First-principles data

| Crystal | Space group | Case | Functional | Remark | Result | experiment |
|---|---|---|---|---|---|---|
| Na2LiRh3O6 | C2/m | (010) surface, 4.7 Å film | revPBE | doubtful: it includes the strain energy of another functional's geometry | surface energy σ 1.51 J m-2 | - |
| hexagonal TaNbN2 (11-20) surface | P-6m2 | 7.4 Å thick | PBEsol | - | calculated band gap Eg 0.00 eV | - |
| ZrO2 | Pca21 | neutral O vacancy (3-fold site), 24-atom cell | PBEsol | - | calculated largest energy gap near the Fermi level 2.676 eV; calculated gap between the highest occupied and lowest unoccupied levels 0.837 eV | ZrO2 (phase not stated): band gap 5.8 eV (gate oxide) |
| ZrTiS4 | P-3m1 | neutral Zr-on-Ti antisite, 24-atom cell, from the pure elements | optB86b-vdW | doubtful: it includes the strain energy of another functional's geometry | defect formation enthalpy ΔHf -0.72 eV | - |
| trigonal CdZnS2 (11-20) surface | P3m1 | 3.9 Å thick | HSE03 | - | ionization potential 6.78 eV | - |
| monoclinic In5P2AsSb2 | Cm | neutral v_In (next to 1 P and 3 Sb), 30-atom simulation cell, with respect to the elemental phases | r2SCAN+D3(BJ) | doubtful: it includes the strain energy of another functional's geometry | defect formation enthalpy ΔHf 2.52 eV | - |
| cobalt metal | - | film with its surfaces parallel to the (111) planes, around 8 Å in thickness | PBE+rVV10L | - | net magnetic moment μ 1.68 μ_B/atom | - |
| cubic caesium iodide (110) surface | - | 13.2 Å thick | PBE | - | ionization potential 4.95 eV | CsI (Pm-3m): ionisation energy 6.45 eV (photoelectric threshold) |
| 2H-molybdenum(IV) telluride | P6_3/mmc | Fe_Mo, biaxial ε∥ = +2% on (0001), doping level 1/8 | LDA | doubtful: it includes the strain energy of another functional's geometry | substitution energy E_sub 1.47 eV | - |
| trigonal Cd3Zn3TeS2Se3 | P31m | neutral Te_Se, 36-atom simulation cell | PBE0 | - | calculated largest energy gap near the Fermi level 2.724 eV; calculated gap between the highest occupied and lowest unoccupied levels 2.724 eV | - |
| tetragonal NaAg2SbS4 | I-42m | - | PET-OMAD-S (machine-learned potential) | - | frequency of the lowest Γ-point optical mode (negative values denote imaginary frequencies) 33.89 cm-1 | - |
| orthorhombic barium metatitanate | Amm2 | - | SevenNet-l3i5 (machine-learned potential) | - | atomic volume 13.6 Å^3/atom | volume 12.87 Å³/atom (diffraction) |